DFT results

| Compound | Symmetry | System | Functional | Remark | Result | experiment |
|---|---|---|---|---|---|---|
| orthorhombic Cu₆InBi | Pmm2 | - | PET-OMat-S (machine-learned potential) | - | bulk modulus B 90 GPa | - |
| monoclinic Ge₄S₂SeTe | C2/m | - | LDA | - | mean atomic volume 21 Å^3/atom | - |
| monoclinic MoV₃O₈ | C2/m | - | vdW-DF-C09 | - | calculated electronic band gap 0.0 eV | - |
| tetragonal Ca₂CoGe₂O₇ | P4̄2₁m | - | r²SCAN | - | magnetization M 0.0 μB per atom | - |
| C40 vanadium disilicide | P6₄22 | - | GGA-PBE | - | mean atomic volume 13 Å^3/atom | volume = 12.82 Å³/atom (diffraction) |
| rhombohedral Cd₃BeS₃Se | R3m | strained +1.5% in shear between [11̄00] and [112̄0] | GGA-PBEsol | - | calculated electronic band gap 1.4 eV | - |
| tetragonal TaRuCoTi | P4mm | - | PET-OMat-S (machine-learned potential) | - | elastic modulus C44 78.67 GPa; Poisson's ratio (Voigt–Reuss–Hill average) 0.335; longitudinal sound velocity vl (polycrystalline) 5.234 km s⁻¹; transverse acoustic velocity vT in polycrystalline form 2.610 km s⁻¹; elastic Debye temperature θD 356.3 K | - |
| orthorhombic TiMoAl₂ | Amm2 | - | EAM (force field) | without LO-TO splitting | highest-frequency Γ mode without LO–TO splitting 295 cm^-1 | - |
| orthorhombic Nb₃Mo₃Al₂ | Pmm2 | - | r²SCAN | - | longest Al bond length in the first coordination shell 2.851 angstrom | - |
| WRuIr2 | Pmm2 | -1% uniaxial strain along [001] | GGA-PBEsol | - | density of electronic states g(E) within roughly 0.2 eV on either side of the Fermi level 0.600 states/eV per atom; mean Fermi speed 4.964 10⁵ m/s; strain energy 2.736 meV per atom; uniaxial stress (+ tensile, − compressive) -5.728 GPa | - |
| orthorhombic FeNiB | Ima2 | biaxial ε∥ = +3.6%, (001) plane | TPSS | - | magnetization M 0.8 μB per atom | - |
| HfGeO4 | P-4m2 | - | SevenNet-l3i5 (machine-learned potential) | - | ΔHf -2.3 eV per atom | - |
| tetragonal Ca₂RuTaO₆ | P4/mmm | - | MACE-MPA-0 (machine-learned potential) | - | mean atomic volume 13 Å^3/atom | - |
| TiSiC2 | P3m1 | -0.5% biaxial strain in the (11-20) plane | GGA-PBEsol | doubtful: the k-points may have missed a band edge, or a crossing of bands | effective mass of electrons 0.83 m₀ | - |
| cubic RuCuAl | F4̄3m | biaxial ε∥ = +3%, (111) plane | PET-MAD-S 1.6 (machine-learned potential) | without LO-TO splitting | highest-frequency Γ mode without LO–TO splitting 278 cm^-1 | - |
| monoclinic In₃AlN₃As | Pm | - | GGA-PBE | - | crystal density 5.819 g/cc; mean nearest-neighbor separation 2.115 angstrom; a-axis lattice constant 5.936 angstrom; unit-cell edge length b 3.701 angstrom; c 6.346 angstrom; cell angle beta (conventional cell) 91.65 degrees | - |